With DFT-r2SCAN, we obtain for Al2S3 [Pbcn, No. 60] (at the lattice parameters of Ga2S3) (remark: without LO-TO splitting) a highest phonon wavenumber at q = 0 (without LO–TO splitting) of 411 1/cm.

Calculations on BiSbAs2 [R3m, No. 160] (uniaxial strain ε = +1% along [1-100]) with DFT (LDA) (remark: without LO-TO splitting) yield a highest phonon wavenumber at q = 0 (without LO–TO splitting) of 210 1/cm.

Calculations on ordered Mg0.6Zn0.4O [R-3m, No. 166] (at 4 GPa) with DFT-PBEsol (remark: without LO-TO splitting) yield a highest phonon wavenumber at q = 0 (without LO–TO splitting) of 662 1/cm.

With DFT-PBEsol, we obtain for RuLaBa2O6 [P-1, No. 2] (remark: not the ground state; without LO-TO splitting) a highest phonon wavenumber at q = 0 (without LO–TO splitting) of 729 1/cm.

With BLYP, we obtain for C40 CrSi2 (remark: without LO-TO splitting) a highest phonon wavenumber at q = 0 (without LO–TO splitting) of 423 1/cm. As measured, it has a highest zone-centre phonon of 456 cm⁻¹ (single crystal, 295 K, circularly polarised Raman).

With DFT-PBEsol, we obtain for stannite SnCdAg2S4 (remark: without LO-TO splitting) a highest phonon wavenumber at q = 0 (without LO–TO splitting) of 329 1/cm.

Calculations on LaRu2GeP [I4mm] with SevenNet-0 (machine-learned potential) (remark: without LO-TO splitting) yield a highest phonon wavenumber at q = 0 (without LO–TO splitting) of 350 1/cm.

Calculations on D022 Pd3Nb [I4/mmm, No. 139] (shear strain of +3.6% between the [110] and [001] directions) with DFT-r2SCAN (remark: without LO-TO splitting) yield a highest phonon wavenumber at q = 0 (without LO–TO splitting) of 208 1/cm.

Calculations on CoTiSi [Pnma, No. 62] with DFT-PBEsol (remark: without LO-TO splitting) yield a highest phonon wavenumber at q = 0 (without LO–TO splitting) of 453 1/cm.

Calculations on TlBiF6 [R-3, No. 148] with DFT-r2SCAN (remark: doubtful: it relaxed to a cell whose proportions differ from the given one's by over 8%; without LO-TO splitting) yield a highest phonon wavenumber at q = 0 (without LO–TO splitting) of 510 1/cm.

Calculations on ZrSnO4 [C2/c] with DFT-PBEsol (remark: without LO-TO splitting) yield a highest phonon wavenumber at q = 0 (without LO–TO splitting) of 705 1/cm.

With DFT-HSE06, we obtain for ordered V2Si0.25Ge0.75 [P422, No. 89] (at the lattice parameters of Mo8SiGe3) (remark: without LO-TO splitting) a highest phonon wavenumber at q = 0 (without LO–TO splitting) of 390 1/cm.

Calculations on In3Nb2HfTi6 [Cmmm, No. 65] (+2.4% (001) biaxial strain, out-of-plane dimension fixed) with DFT-PBEsol (remark: without LO-TO splitting) yield a highest phonon wavenumber at q = 0 (without LO–TO splitting) of 231 1/cm.

With PET-OMat-S (machine-learned potential), we obtain for BaRbSb [P63/mmc, No. 194] (remark: without LO-TO splitting) a highest phonon wavenumber at q = 0 (without LO–TO splitting) of 127 1/cm.

Calculations on Zn2Y [P-62m, No. 189] with DFT-PBEsol (remark: without LO-TO splitting) yield a highest phonon wavenumber at q = 0 (without LO–TO splitting) of 187 1/cm.

With DFT-PBEsol, we obtain for In2YRbBr6 [R3, No. 146] (remark: without LO-TO splitting) a highest phonon wavenumber at q = 0 (without LO–TO splitting) of 180 1/cm.

With MACE-MPA-0 (machine-learned potential), we obtain for NbLu6O12 [R-3, No. 148] (remark: without LO-TO splitting) a highest phonon wavenumber at q = 0 (without LO–TO splitting) of 720 1/cm.

Calculations on WTiMo2Te8 [Pmm2] (at 1.5 GPa) with r2SCAN+rVV10 (remark: without LO-TO splitting) yield a highest phonon wavenumber at q = 0 (without LO–TO splitting) of 292 1/cm.

With DFT-HSE06, we obtain for PtScMg [Cmcm, No. 63] (-4.5% (001) biaxial strain, out-of-plane dimension fixed) (remark: without LO-TO splitting) a highest phonon wavenumber at q = 0 (without LO–TO splitting) of 408 1/cm.

Calculations on IrSiSe [P21/c, No. 14] with DFT-r2SCAN (remark: without LO-TO splitting) yield a highest phonon wavenumber at q = 0 (without LO–TO splitting) of 510 1/cm.

Calculations on Al6PAs5 [C222, No. 21] with DFT-r2SCAN (remark: without LO-TO splitting) yield a highest phonon wavenumber at q = 0 (without LO–TO splitting) of 424 1/cm.

With MACE-MPA-0+D3(BJ) (machine-learned potential), we obtain for CsLiCdTe2 [I-4m2] (remark: without LO-TO splitting) a highest phonon wavenumber at q = 0 (without LO–TO splitting) of 284 1/cm.

With DFT-r2SCAN, we obtain for ellisite (Tl3AsS3) (remark: without LO-TO splitting) a highest phonon wavenumber at q = 0 (without LO–TO splitting) of 354 1/cm. In experiments on Tl3AsS3 (R3m), the highest zone-centre phonon is 357 cm⁻¹ (powder, 77 K, infrared absorption).

Calculations on PtCaSe6 [P-1, No. 2] (at the lattice parameters of BaPtSe6) with DFT-r2SCAN (remark: without LO-TO splitting) yield a highest phonon wavenumber at q = 0 (without LO–TO splitting) of 257 1/cm.